Calculated properties

DFT-r2SCAN predicts that TaWSiC3 (P3m1) has an average volume per atom of 12.4 Å^3/atom.

TM gives Cd4SSe2Te3Zn2 (P1) (under biaxial strain of +1% in the (100) plane) a calculated energy gap of 0.93 eV.

WC gives CdSn3 (I4/mmm) (remark: doubtful) a D(E) averaged from about 0.2 eV below to about 0.2 eV above EF of 0.536 states/eV per atom and a mean Fermi velocity ⟨vF⟩ of 10.27 10⁵ m/s.

DFT-r2SCAN predicts that Hf3ZrCN3 (I4mm) has a resistivity ρ at 300 K of 14.1 uOhm cm.

DFT-HSE06 predicts that Cu2CdGeSSe3 (Cm) (at 2 GPa) has an average volume per atom of 21.9 Å^3/atom.

As measured, unstrained ZnS (F-43m) has a volume of 19.09 Å³/atom (diffraction). DFT-PBEsol predicts that sphalerite (zinc monosulfide) (uniaxial strain ε = -2% along [001]) has an average volume per atom of 19.1 Å^3/atom.

DFT (LDA) gives LaRuCuB2 (I-4m2) a calculated energy gap of 0.00 eV.

TPSS predicts that NbPd2Ta (P4/mmm) (remark: doubtful) has a mean Fermi velocity ⟨vF⟩ of 4.729 10⁵ m/s.

MACE-MPA-0 (machine-learned potential) predicts that BaLaTe2 (R-3m) has a bulk elastic modulus of 42 GPa.

As measured, unstrained TeO3 (VF3-type rhombohedral (phase I, beta-TeO3), R-3c) has a band gap of 3.25 eV (powder). RS-DDH predicts that tellurium(VI) oxide (R-3c) (uniaxial [0001] strain of +3%, laterally clamped) has a calculated energy gap of 2.80 eV.

DFT-r2SCAN predicts that SnP (I4mm) has a bulk elastic modulus of 67 GPa.

PBEsol+DMFT predicts that FeGe2Mn3Ni2 (Fmmm) has a max. long-lived d moment (PM state) of 2.962 Bohr magnetons and a maximum equal-time d-shell moment of 3.260 Bohr magnetons.

DFT-PBEsol predicts that AlMg2Si (Amm2) has a lowest zone-center optical phonon frequency (negative if imaginary) of 142.2 cm^-1.

QSGW gives AlGa2P2Sb (Cm) (+2% biaxial strain in the (100) plane) a calculated energy gap of 1.81 eV.

DFT-HSE06 gives Y5Zn (P4/mmm) a calculated energy gap of 0.00 eV.

SevenNet-0+D3(BJ) (machine-learned potential) predicts that SrZn2Cl4F2 (C2/m) (remark: doubtful: the cell and its end members may not have kept one structure) has a mixing energy relative to SrZn2F6 and SrZn2Cl6 in the C2/m structure of 40.87 meV atom⁻¹.